[SCAN] strontium gallium sulfide SrGa2S4 (I422): average volume per atom = 24 Å³ per atom
[PET-OMat-S (machine-learned potential)] Ag3PS4 (Pmn21): average volume per atom = 22 Å³ per atom; vs measured: volume 21.32 Å³/atom (diffraction)
[PET-OMat-S (machine-learned potential)] ordered ScTe0.5Se0.5 (P-6m2): average volume per atom = 23 Å³ per atom
[GGA-PBEsol] intermetallic TaAl (I41/amd): average volume per atom = 16 Å³ per atom
[HSE06 hybrid DFT] aluminum niobium oxide AlNbO4 (P2/c): average volume per atom = 10 Å³ per atom
[rVV10] InBi2Te4 (R-3m): average volume per atom = 35 Å³ per atom
[r2SCAN meta-GGA] Cs2PoCl2Br4 (I4/mmm): average volume per atom = 37 Å³ per atom
[MACE-MPA-0 (machine-learned potential)] Hf2Zr2S3O3 (Cm): average volume per atom = 16 Å³ per atom